HISS+SOC gives La<sub>6</sub>AsP<sub>3</sub>Se<sub>2</sub> (C2) a volume per atom of 28.1 Å3/atom.
MACE-MPA-0+D3(BJ) (machine-learned potential) gives Cd<sub>2</sub>Mg<sub>5</sub>S<sub>7</sub> (R3m) a volume per atom of 23.2 Å3/atom.
DFT-PBEsol predicts that Cs<sub>2</sub>Ba<sub>2</sub>AsSb (P4mm) has an electron effective mass of 0.27 mₑ.
DFT-HSE06 predicts that K<sub>6</sub>O<sub>2</sub>S (P-31m) (pressure: 6 GPa) has a calculated band-gap energy of 2.85 eV.
MACE-MPA-0 (machine-learned potential) predicts that copper aluminum oxide (CuAlO<sub>2</sub>) (I-42d) has a stiffness matrix element C11 of 135.8 GPa, a stiffness matrix element C12 of 147.5 GPa, a stiffness matrix element C13 of 115.8 GPa, a stiffness matrix element C33 of 177.8 GPa and a stiffness matrix element C44 of 50.85 GPa.
DFT-PBEsol gives BaCaAg<sub>2</sub>Sn<sub>2</sub> (Imm2) an enthalpy of formation of -0.55 eV atom⁻¹.
Experiment gives SiP (Cmc21) a band gap of 1.71 eV. r²SCANh predicts that SiP (P-3m1) has a calculated minimum direct energy gap of 2.706 eV.
r²SCAN+rVV10 gives ZrNb<sub>2</sub>Si<sub>6</sub> (C222) a D(E) averaged from about 0.2 eV below to about 0.2 eV above E<sub>F</sub> of 0.214 states/eV per atom.
SevenNet-0 (machine-learned potential) predicts that TiNbC (R-3m) has a B<sub>0</sub> of 144 GPa.
DFT-PBEsol gives Mg<sub>2</sub>Hg<sub>2</sub>ZnS<sub>5</sub> (Cm) (remark: doubtful) a low-frequency dielectric constant of 11.2.
DFT-r2SCAN predicts that AlHfNbO<sub>6</sub> (P-31c) has a minimum optical phonon frequency ω<sub>min</sub> at the Γ point (imaginary modes negative) of -46.18 cm-1, a direction-averaged optical dielectric constant of 4.763, a polarization-averaged long-wavelength refractive index of 2.182 and a birefringence (n<sub>e</sub> − n<sub>o</sub>) of -0.308.
DFT-HSE06 predicts that Li<sub>3</sub>MoO<sub>3</sub>F<sub>3</sub> (R3) (+1% equibiaxial strain in (0001)) has a calculated band-gap energy of 5.61 eV.
DFT-r2SCAN gives KSr<sub>2</sub>Ca<sub>3</sub> (P4/mmm) an enthalpy of formation of 0.08 eV atom⁻¹.
In experiments on Li3Pb (Fm-3m) at ambient pressure, the volume is 18.69 Å³/atom (diffraction). DFT-HSE06 predicts that Li<sub>3</sub>Pb (Fm-3m) (pressure: 3 GPa) has a volume per atom of 16.8 Å3/atom.
PET-MAD-S 1.6 (machine-learned potential) gives ZrTi<sub>3</sub>Ge<sub>2</sub> (I4mm) a Voigt–Reuss–Hill shear modulus of 54.69 GPa, a VRH-averaged elastic modulus E of 140.1 GPa, a stiffness matrix element C11 of 145.1 GPa, a stiffness matrix element C12 of 100.4 GPa, a stiffness matrix element C13 of 63.02 GPa and a stiffness matrix element C33 of 218.2 GPa.
DFT-PBEsol predicts that RbK₂ReO₄ (I4̄) (+1.6% biaxial strain in the (001) plane, other dimensions held) has an elastic strain energy of 3.022 meV/atom and an average in-plane stress (tensile positive) of 1.496 GPa.
PET-OMAD-S (machine-learned potential) gives In4Te3N (Pm-3m) a volume per atom of 25.8 Å3/atom.
PBEsol+SOC gives cubic perovskite BaNbO<sub>3</sub> a calculated band-gap energy of 0.00 eV.
Experiment gives MgAl2O4 (cubic, Fd-3m) a formation enthalpy of -2315 kJ/mol. DFT-r2SCAN predicts that magnesium aluminate (MgAl<sub>2</sub>O<sub>4</sub>) (R3m) has an enthalpy of formation of -3.21 eV atom⁻¹.
PET-OMat-S (machine-learned potential) gives iron disilicide (FeSi<sub>2</sub>) (Fm-3m) (+3.6% equibiaxial strain in (001)) a minimum optical phonon frequency ω<sub>min</sub> at the Γ point (imaginary modes negative) of 262.3 cm-1.
r²SCAN+D3(BJ) gives InGa<sub>3</sub>Te<sub>2</sub>Se<sub>2</sub> (R3m) (-1% equibiaxial strain in (0001)) an elastic strain energy of 1.721 meV/atom and an average in-plane stress (tensile positive) of -0.988 GPa.
DFT-r2SCAN gives WO2 (Fm-3m) (at 5 GPa) a D(E) averaged from about 0.2 eV below to about 0.2 eV above E<sub>F</sub> of 1.503 states/eV per atom and a Fermi velocity averaged over the Fermi surface of 1.973 10⁵ m/s.
When AuPd (alloy, Fm-3m) is measured, the resistivity is 23.53 μΩ cm (293 K, recommended value from a critical evaluation of measurements). DFT-r2SCAN gives AuPd (I41/amd) an electron-phonon resistivity at 300 K of 3.4 μΩ·cm.
MACE-MPA-0 (machine-learned potential) predicts that La2Zn3InAl4 (Amm2) has an enthalpy of formation of -0.43 eV atom⁻¹.